At the HSE06 hybrid DFT level, Ag6Al5Si6BO24 [P2] shows a computed direct band gap of 3.85 eV, a bandgap calculated with spin–orbit coupling (SOC) of 3.80 eV, a density of 3.05 g/cm3 and a decomposition energy (negative if stable) of 39 meV atom⁻¹.
At the HSE06 hybrid DFT level, Ba7Ir2O13 [C2] shows a computed direct band gap of 1.96 eV.
At the r2SCAN+U level, Ti8Nb3SbO26 [P2/m] shows a computed direct band gap of 2.81 eV.
According to r2SCAN meta-GGA, LiCrTe2 [P-3m1] has a computed direct band gap of 0.91 eV.
At the HSE06 hybrid DFT level, inverse spinel CuFe2O4 [Imma] shows a computed direct band gap of 2.63 eV.
According to HSE06 hybrid DFT, RbLiSc2O4 [P63/mmc] has a computed direct band gap of 5.92 eV.
At the HSE06 hybrid DFT level, RbNb3Mo2O14 [Imm2] shows a computed direct band gap of 2.59 eV, a bandgap calculated with spin–orbit coupling (SOC) of 2.56 eV, a density of 4.62 g/cm3 and a decomposition energy (negative if stable) of 72 meV atom⁻¹.
At the HSE06 hybrid DFT level, Al5Sb3Te3 [I212121] shows a computed direct band gap of 1.92 eV and a bandgap calculated with spin–orbit coupling (SOC) of 1.64 eV.
According to HSE06 hybrid DFT, GaSe [C2/c] has a computed direct band gap of 1.04 eV and a bandgap calculated with spin–orbit coupling (SOC) of 0.93 eV. As measured, GaSe (2H epsilon layered hexagonal, P-6m2) has a smallest direct gap of 2.02 eV (300 K, optical absorption). As measured, GaSe (phase not stated) has a band gap of 2.09 eV (298 K).
According to r2SCANh, half-Heusler ScRhTe has a computed direct band gap of 1.28 eV, a bandgap calculated with spin–orbit coupling (SOC) of 1.15 eV, a density of 7.46 g/cm3 and a decomposition energy (negative if stable) of -111 meV atom⁻¹.
At the HSE06 hybrid DFT level, TcB6O12 [P-1] shows a computed direct band gap of 1.57 eV and a bandgap calculated with spin–orbit coupling (SOC) of 1.55 eV.
According to HSE06 hybrid DFT, CuGa2O2(PO4) [C2/c] has a computed direct band gap of 3.20 eV, a bandgap calculated with spin–orbit coupling (SOC) of 3.19 eV, a density of 2.87 g/cm3 and a decomposition energy (negative if stable) of 27 meV atom⁻¹.
According to HSE06 hybrid DFT, GaGe3As4 [P4332] has a computed direct band gap of 1.45 eV.
At the HSE06+D3 level, Cd4ZnTe5 [R3m] shows a computed direct band gap of 1.68 eV, a bandgap calculated with spin–orbit coupling (SOC) of 1.38 eV, a density of 5.94 g/cm3 and a decomposition energy (negative if stable) of 13 meV atom⁻¹. In the lab, Cd4ZnTe5 (alloy, F-43m) shows a band gap of 1.57 eV (300 K, optical transmission cut-on).
At the HSE06 hybrid DFT level, Cu2GaAlO4 [Pbcn] shows a computed direct band gap of 3.05 eV, a density of 5.71 g/cm3 and a decomposition energy (negative if stable) of 6 meV atom⁻¹.
At the HSE06 hybrid DFT level, HgHfO3 [R-3c] shows a computed direct band gap of 2.88 eV, a density of 10.88 g/cm3 and a decomposition energy (negative if stable) of 79 meV atom⁻¹.
According to HSE06 hybrid DFT, Ra3Ge2Si2Se [I4cm] has a computed direct band gap of 1.26 eV and a bandgap calculated with spin–orbit coupling (SOC) of 1.27 eV.
At the HSE06 hybrid DFT level, cubic BP shows a computed direct band gap of 4.34 eV. Experimentally, BP (F-43m) has a smallest direct gap of 4.25 eV (film, photo- and electroreflectance).
According to optB86b-vdW, Y3O3(OH)Se [C2] has a computed direct band gap of 2.23 eV.
According to r2SCAN+U, Bi2Mg8O11 [Aem2] has a computed direct band gap of 1.63 eV.
According to HSE06 hybrid DFT, TaAsO4 [Pmna] has a computed direct band gap of 4.32 eV and a bandgap calculated with spin–orbit coupling (SOC) of 3.75 eV.
According to HSE06 hybrid DFT, CuInTe2 [I-42d] has a computed direct band gap of 1.02 eV and a bandgap calculated with spin–orbit coupling (SOC) of 0.77 eV. Measurements on CuInTe2 (I-42d) find a band gap of 0.95 eV (chalcopyrite, 298 K).
According to HSE06 hybrid DFT, M-NdTaO4 (remark: 4f levels left out) has a computed direct band gap of 5.83 eV.
According to HSE06 hybrid DFT, Ca2B2S5 [C2/c] has a computed direct band gap of 3.73 eV, a density of 2.55 g/cm3 and a decomposition energy (negative if stable) of 39 meV atom⁻¹.